| Compound | Space group | System | Theory | Theoretical Eg [eV] | observed |
|---|---|---|---|---|---|
| tetragonal InPS4 | #82 | +1.5% uniaxial strain along [001] | DFT-LDA | 2.17 | unstrained InPS4 (I-4): band gap = 3.44 eV |
| monoclinic InMoO4F | #12 | +3% uniaxial strain along [001], other dimensions held | DD-r2SCANH | 7.42 | - |
| orthorhombic Mg3SSe2 | #71 | - | DD-RSH-CAM | 3.16 | - |
| monoclinic BeCu2GeSeS3 | #8 | - | HSE06 hybrid DFT | 1.33 | - |
| cubic MnFe3 | #223 | - | HSE06 hybrid DFT | 0.00 | - |
| cubic dicobalt silicide | #225 | +2% biaxial strain in the (001) plane, other dimensions held | PBEsol+DMFT | 0.00 | unstrained Co2Si (Pnma): band gap = 0 eV (metallic, no gap) |
| orthorhombic ZrV2Mo3 | #65 | - | HSE06 hybrid DFT | 0.00 | - |
| orthorhombic ScGaAl2N4 | #25 | +2% biaxial strain in the (001) plane | DD-RSH-CAM | 4.54 | - |
| TiGe | Cmcm | - | OFR2 | 0.00 | - |
| trigonal lithium indium ditelluride | #164 | +1.5% uniaxial strain along [11-20], other dimensions held | GW (G0W0 from HSE06) | 0.95 | unstrained LiInTe2 (chalcopyrite, I-42d): band gap = 1.46 eV |
| α-bismuth iron oxide | - | -3% biaxial strain in the (0001) plane, other dimensions held | PBEsol+DMFT | 2.81 | - |
| orthorhombic InAlPAs | #25 | - | DFT-LDA | 1.05 | - |
| Cs2AgBiCl6 double perovskite | Fm-3m | -2.4% biaxial strain in the (001) plane, other dimensions held | r2SCAN meta-GGA | 2.04 | unstrained Cs2AgBiCl6 (double perovskite, Fm-3m): band gap = 2.77 eV |
| monoclinic Ta2V4AsP5 | #8 | - | r2SCAN meta-GGA | 0.00 | - |
| tetragonal Ag3CuAl4 | #123 | on the lattice of Ru3CuAl4 | HSE06 hybrid DFT | 0.00 | - |
| TaNbMoAl | P4mm | - | r2SCAN meta-GGA | 0.00 | - |
| cubic CoV | #221 | - | TPSS | 0.00 | - |
| ZnHfN2 | I-42d | - | HSE06 hybrid DFT | 3.26 | - |
| hexagonal MnGa2 | #191 | - | DFT-LDA | 0.00 | - |
| MoCu3Zn2 | P4/mmm | - | HSE06 hybrid DFT | 0.00 | - |
| monoclinic ordered Al1.5Ga0.5O3 | #7 | -2% uniaxial strain along [010] | HISS | 7.62 | Al1.5Ga0.5O3 (alloy, R-3c): band gap = 7.88 eV (film, XPS energy-loss onset) |
| monoclinic NaAuSrSe2 | #13 | - | DSH+SOC | 3.54 | - |
| hexagonal ScSnN | #187 | - | HSE12s | 0.00 | - |
| WSeTe | C2/m | -3% biaxial strain in the (100) plane, other dimensions held | HSE06+D3(BJ) | 0.00 | - |
| Na2HgSe2 | I4/mmm | +0.8% biaxial strain in the (001) plane | GW (G0W0 from r2SCAN) | 2.83 | - |
| tetragonal RhSn2 | #140 | +3% biaxial strain in the (110) plane | HSE06 hybrid DFT | 0.00 | unstrained RhSn2 (C16, I4/mcm): band gap = 0 eV (a metal, no gap) |
| tetragonal Ba2Y2LiAg3 | #107 | -0.5% uniaxial strain along [001] | DFT-LDA | 0.00 | - |
| monoclinic KRbIn2As2O | #8 | +0.75% shear strain between [010] and [100] | r2SCANh | 1.71 | - |
| rhombohedral Cd4BeTe5 | #160 | +1% uniaxial strain along [0001] | HSE06 hybrid DFT | 1.68 | - |
| Hf2TiSb | P4/mmm | - | PBEsol+DMFT | 0.00 | - |
| tetragonal AgAl3As2Te2 | #115 | -1.6% biaxial strain in the (100) plane | DD-RSH-CAM | 1.54 | - |
| orthorhombic Hf3TiIn | #44 | +3% uniaxial strain along [100] | DFT-LDA | 0.00 | - |